DFT results

In experiments on AlN (F-43m), the highest zone-centre phonon is 646 cm⁻¹ (film, infrared spectroscopic ellipsometry). We ran PBEsol on AlN (space group R3m) (at 5 GPa) (remark: without LO-TO splitting) and found that its highest zone-center phonon frequency is 866 cm-1.

We ran PBEsol on GaZn3ScO6 (space group R3m) and found that its bulk modulus is 165 GPa.

We ran r²SCAN on Al2In4P3Sb3 (space group P3m1) (-0.8% uniaxial strain parallel to [11-20]) and found that its mean transverse strain is 0.237 %.

When Al2IrRhBa (space group I-4m2) is calculated with PET-OMat-S (machine-learned potential), the formation energy is -0.62 eV/atom.

When NaSr2O2Br (space group R-3m) is calculated with SevenNet-l3i5 (machine-learned potential), the elastic constant C44 is 2.11 GPa and the Poisson's ratio (Hill average) is 0.391.

We ran PBEsol on Sr2CaInN (space group P4/mmm) and found that its bulk modulus is 44 GPa.

When Al2GaNiAg2Ti3 (space group Amm2) is calculated with r²SCAN, the calculated band gap is 0.00 eV.

In experiments on ZnCN2 (I-42d), the band gap is 4.32 eV (indirect gap). We ran evGW@r2SCAN on ZnCN2 (space group C2/m) and found that its calculated band gap is 4.57 eV.

We ran PBEsol on HgZnSeTe (space group P3m1) (-1.5% (001) biaxial strain) and found that its lowest optical phonon at the zone centre (negative if imaginary) is 19.87 cm⁻¹.

We ran PET-OMAD-S (machine-learned potential) on Cu3Pt (space group Cmmm) and found that its shear modulus (Hill average) is 60.33 GPa, its Young's modulus (Hill average) is 162.9 GPa, its Poisson's ratio (Hill average) is 0.351, its longitudinal speed of sound in a polycrystal is 4.511 km/s, its transverse speed of sound in a polycrystal is 2.164 km/s and its elastic Debye temperature is 312.7 K.

When B7N6As (space group R3m) is calculated with r²SCAN, the density is 3.788 g/cm³, the mean distance to the nearest neighbour is 1.597 Å, the lattice constant a is 2.560 Å, the lattice constant c is 54.40 Å and the mean distance from the As site to its 4 nearest neighbours is 2.461 Å.

When scheelite-type LaAsO4 is calculated with WC, the calculated smallest direct gap is 3.656 eV.

We ran revPBE0 on In4GaN5 (space group I-4m2) and found that its volume is 14.7 Å³/atom.

In experiments on unstrained Ti6O (P-31m), the volume is 15.43 Å³/atom (diffraction). When Ti6O (space group P-31m) (+2% (11-20) biaxial strain) is calculated with HSE06, the volume is 15.4 Å³/atom.

When Al2InBP4 (space group P3m1) is calculated with HSE06, the calculated band gap is 0.88 eV.

When AlNiGe (space group F-43m) is calculated with N12, the density of states within about 0.2 eV of the Fermi level is 0.323 states/eV per atom and the mean Fermi velocity is 9.430 10⁵ m/s.

We ran MACE-MPA-0 (machine-learned potential) on AlGa5Sb6 (space group R3) and found that its bulk modulus is 50 GPa.

We ran MACE-MPA-0 (machine-learned potential) on Cr3Si (space group Fm-3m) (remark: without LO-TO splitting) and found that its highest zone-center phonon frequency is 301 cm-1.

We ran rVV10 on bismuthinite (Bi2S3) (space group Pnma) and found that its lowest optical phonon at the zone centre (negative if imaginary) is 16.76 cm⁻¹.

We ran HSE06 on GaB2P3 (space group P3m1) (+0.8% biaxial strain in the (0001) plane) and found that its calculated smallest direct gap is 2.007 eV, its energy relative to the unstrained cell is 1.646 meV/atom and its mean in-plane stress, positive in tension is 2.404 GPa.

When Zn2CuAg (space group I4/mmm) is calculated with r2SCAN+D3(BJ)-ATM, the resistivity times mean free path, ρλ (in the basal plane) is 7.646 10⁻¹⁶ Ω m² and the resistivity times mean free path, ρλ (along c) is 7.458 10⁻¹⁶ Ω m².

We ran r²SCAN on LiAgGa2Te4 (space group I-42m) and found that its lowest optical phonon at the zone centre (negative if imaginary) is 43.22 cm⁻¹.

Experimentally, Si (phase not stated) has a smallest direct gap of 3.4 eV (4.2 K, at Γ point). We ran HSE06 on Si (space group C2/m) and found that its calculated smallest direct gap is 1.082 eV.

When InCdPd10 (space group C2/m) is calculated with HSE06, the volume is 15.6 Å³/atom.

When beta-MoB is calculated with PBEsol (remark: without LO-TO splitting), the highest zone-center phonon frequency is 702 cm-1.

We ran LDA on Ba2Ga2O5 (space group C2/m) (remark: doubtful: it includes the strain energy of another functional's geometry) and found that its formation energy is -2.60 eV/atom.

We ran PBEsol on LaBa3O4 (space group C2/m) (-3% (001) biaxial strain) and found that its density of states within about 0.2 eV of the Fermi level is 0.218 states/eV per atom, its energy relative to the unstrained cell is 18.65 meV/atom and its mean in-plane stress, positive in tension is -5.387 GPa.

We ran r²SCAN on CdLiSeI (space group R3m) and found that its mean electron effective mass is 0.17 m_e.

We ran r2SCAN+rVV10 on SnAl2GaCo4 (space group Pmmm) and found that its density of states within about 0.4 eV of the Fermi level is 0.386 states/eV per atom, its spin polarisation near the Fermi level is 23.55 %, its largest spin moment on one atom is 0.837 μB and its energy of mixing from Co4GaAl3 and Co4GaSn3 in the Pmmm structure is 20.44 meV/atom.

When TaTi2ZrN4 (space group P2/m) is calculated with PBEsol, the volume is 10.2 Å³/atom.

When K4SeTe (space group R-3m) (using the Rb4SeTe cell parameters) is calculated with r²SCAN, the mean distance to the nearest neighbour is 3.534 Å and the mean distance from the K site to its first shell of neighbours is 3.809 Å.

We ran vdW-DF-cx on Zr2TiSSe5 (space group Cm) (at 1 GPa) and found that its density of states within about 0.2 eV of the Fermi level is 0.140 states/eV per atom.